Simulation summary

Q: What does DFT-PBE give for Zn3Cd5S8 (No. 8)?
A: The E_form is -0.68 eV/atom.

Task: estimate the EAM (force field) result for hcp Al.
Answer: lowest q = 0 optical phonon frequency ν_opt (minus sign if imaginary) 119.6 cm^-1

Q: What does HSE03 give for zinc-blende AlN?
A: The calculated Eg is 4.31 eV.
As measured, it has a band gap of 5.34 eV (zinc blende, indirect).

Task: estimate the TPSS result for NbFeO4 (No. 119) (remark: not the ground state; doubtful).
Answer: average DOS within approximately ±0.2 eV of the Fermi level 0.119 states/eV per atom and spin polarization near the Fermi level -14.62 %

Task: estimate the WC result for fcc In.
Answer: average DOS within approximately ±0.2 eV of the Fermi level 0.483 states/eV per atom, average Fermi velocity 13.61 10⁵ m/s, elastic constant C11 40.28 GPa and elastic constant C12 43.42 GPa

Task: estimate the GW (G0W0@PBE) result for cubic BaTiO3 (Pm-3m) (-1.6% biaxial strain in the (001) plane).
Answer: calculated lowest direct bandgap 3.136 eV
Measurements on unstrained BaTiO3 (Pm-3m) find a band gap of 3.41 eV (thermal gap from high-temperature equilibrium conductivity (above 600 C), conductivity minimum vs PO2).

Q: What does DFT-PBE give for Mg3SSeTe (No. 156) ([11-20] axis strained uniaxially by -1%)?
A: The me* is 0.21 m_0.

Task: estimate the DFT-r2SCAN result for HfZr5Au2Ag (Fmm2) (+1.5% biaxial strain in the (001) plane).
Answer: d_max from Ag to its first coordination shell 3.263 Å and lattice strain perpendicular to the (001) planes -2.031 %

Task: estimate the DFT-PBE result for Cu2CaSrO4 (No. 139) ((001) biaxial strain, ε = +1%).
Answer: unit-cell parameter a 5.594 Å, c lattice constant 6.669 Å, density 5.073 g/cc, mean NN distance 2.130 Å, shortest O–neighbor distance in the first coordination shell 1.978 Å and d_max from O to its first coordination shell 1.978 Å

Task: estimate the DFT-PBE result for ZnCdS2 (No. 156) ((0001) biaxial strain, ε = +4.5%).
Answer: mean atomic volume 24.4 Å^3/atom

Task: estimate the PET-OMat-S+D3(BJ) (machine-learned potential) result for CuPt-ordered AlGaAs2 ([0001] axis strained uniaxially by +1.5%) (remark: without LO-TO splitting).
Answer: top zone-centre optical mode 357 cm^-1

Task: estimate the DFT (LDA) result for GaIn2Se3 (No. 12) (-4.5% biaxial (001) strain at constant perpendicular cell length).
Answer: elastic strain energy 47.36 meV per atom and average of the two in-plane principal stresses (tension taken as positive) -7.782 GPa

Q: What does MACE-MPA-0 (machine-learned potential) give for TaSi3Ge4 (P-4m2)?
A: The E_form is 0.30 eV/atom.

Task: estimate the DFT-PBEsol result for NbTiSr2O6 (No. 123).
Answer: mean atomic volume 12.4 Å^3/atom

Task: estimate the PBE+U result for ZnEuK2Sb2 (No. 26).
Answer: unit-cell parameter a 4.889 Å, b lattice parameter 9.789 Å and c lattice constant 8.223 Å

Task: estimate the PBE+U result for FeCr3Ag4O8 (No. 166).
Answer: magnetic moment 0.25 Bohr magnetons per atom

Task: estimate the DFT (LDA) result for TiO2-II (No. 60) ([001] axis strained uniaxially by -0.5%).
Answer: me* 1.93 m_0
Experiment gives unstrained TiO2 (anatase, I41/amd) an electron mass of 1 m_e (approximate).

Q: What does HSE06+D3(BJ)-ATM give for zinc-blende GeC (No. 216) ([111] axis strained uniaxially by +2.4%) (remark: doubtful: it includes the strain energy of another functional's geometry)?
A: The elastic strain energy is 22.61 meV per atom.

Q: What does DFT (LDA) give for Ta4GeC3 (No. 215) ([001] axis strained uniaxially by +1.5%) (remark: without LO-TO splitting)?
A: The top zone-centre optical mode is 696 cm^-1.

Q: What does DFT-r2SCAN give for NbVO5 (No. 6)?
A: The hole effective mass (harmonic mean over directions) is 2.006 m_0.

Task: estimate the DFT (LDA) result for AlGaP2 (No. 115) (remark: doubtful).
Answer: me* 0.47 m_0

Task: estimate the rSCAN result for beta-Si3N4 (pressurized to 5 GPa).
Answer: hole effective mass (harmonic mean over directions) 1.008 m_0

Q: What does DFT (LDA) give for AlTi3HfN3 (No. 164)?
A: The unit-cell parameter a is 2.995 Å, the c lattice constant is 23.49 Å, the density is 7.116 g/cc, the mean NN distance is 2.180 Å, the shortest N–neighbor distance in the first coordination shell is 2.050 Å and the d_max from N to its first coordination shell is 2.171 Å.

Task: estimate the PBE+D3(BJ) result for W2Se3Te (No. 187) (ordered P3m1 structure with 15% unlike-atom pairs).
Answer: E_form -0.42 eV/atom

Task: estimate the DFT (LDA) result for MnI2 (No. 164) (pressurized to 8 GPa) (remark: not the ground state).
Answer: magnetic moment 1.65 Bohr magnetons per atom

Task: estimate the DFT (LDA) result for MgCu3 (No. 164) (pressurized to 2 GPa).
Answer: unit-cell parameter a 2.649 Å, c lattice constant 8.185 Å, density 7.176 g/cc and mean NN distance 2.511 Å

Task: estimate the RPBE result for klockmannite CuSe (P63/mmc) (at 2.5 GPa).
Answer: average DOS within approximately ±0.4 eV of the Fermi level 0.319 states/eV per atom

Task: estimate the DFT-PBE result for SnZrSe4 (No. 74) ((100) biaxial strain, ε = +1%).
Answer: unit-cell parameter a 7.568 Å, b lattice parameter 7.877 Å, c lattice constant 11.32 Å, density 5.174 g/cc, mean NN distance 2.724 Å and shortest Se–neighbor distance in the first coordination shell 2.700 Å

Q: What does DFT-PBE give for TiLuSeO6 (No. 149) (pressurized to 12 GPa) (remark: doubtful: the average over energy may be far from the value at the Fermi level itself, and can even change the other way)?
A: The average DOS within approximately ±0.2 eV of the Fermi level is 0.462 states/eV per atom.

Q: What does DFT-PBEsol give for BiHgCa (No. 216)?
A: The mean atomic volume is 30.4 Å^3/atom.

Q: What does vdW-DF2 give for a two-dimensional (2D) nanosheet of SnO2 (+1% in-plane uniaxial strain perpendicular to the shortest lattice vector)?
A: The elastic strain energy is 0.929 meV per atom and the in-plane uniaxial stress (+ tensile, − compressive) is 0.921 N/m.

Task: estimate the r²SCAN+D3(BJ) result for orthorhombic SiSe2 (No. 72).
Answer: unit-cell parameter a 5.930 Å, b lattice parameter 9.706 Å, c lattice constant 5.837 Å, density 3.678 g/cc and mean NN distance 2.281 Å
Experimentally, it has a = 5.76, b = 6.03, c = 9.76 Å (diffraction, on the paper's own axes) and a density of 3.65 g/cm³.